Computed values

formula & space group & system & experimental value & theory & result \\
\hline
PtPd3Cs2H2 & R-3m & - & - & r²SCAN & E_f -0.17 eV/atom \\
MoLaN3 & R3c & temperature: 300, grain: 50 & - & r²SCAN & relative weight of four-phonon processes in the scattering of heat-conducting phonons at 300 K (r2SCAN Boltzmann transport) 5 %; Λ_50 at 300 K (phonon BTE, r2SCAN) 18.3 nm; r2SCAN lattice thermal conductivity for 50 nm grains normalized to the bulk value at 300 K 68 % \\
Al2Mn2ThSi & Cmmm & - & - & r²SCAN & E_f -0.42 eV/atom \\
TaLuC2 & R-3m & - & - & r²SCAN+rVV10 & E_f -0.79 eV/atom \\
MoCaO3 & Imma & - & MoCaO3 (perovskite type, Pnma): density = 5.171 g/cm³ (X-ray cell volume) & r²SCAN & density ρ 5.11 g cm⁻³; formation energy with respect to competing phases 56 meV/atom; cohesive energy 5.84 eV/atom; density of states at the Fermi level 0.33 per eV per atom \\
Rb3Ta2NCl10 & I4/mmm & - & - & r²SCAN+rVV10 & density ρ 3.65 g cm⁻³; formation energy with respect to competing phases -32 meV/atom; cohesive energy 4.26 eV/atom \\
Ta15HfO35 & P1 & wavelength: 633, thickness: 10 & - & r²SCAN, from the optical spectrum & ω_p,intra 3.60 eV \\
bromine trifluoride & Cmc21 & - & volume = 16.07 Å³/atom (diffraction) & r²SCAN+rVV10 & mean atomic volume 14.9 Å³/atom \\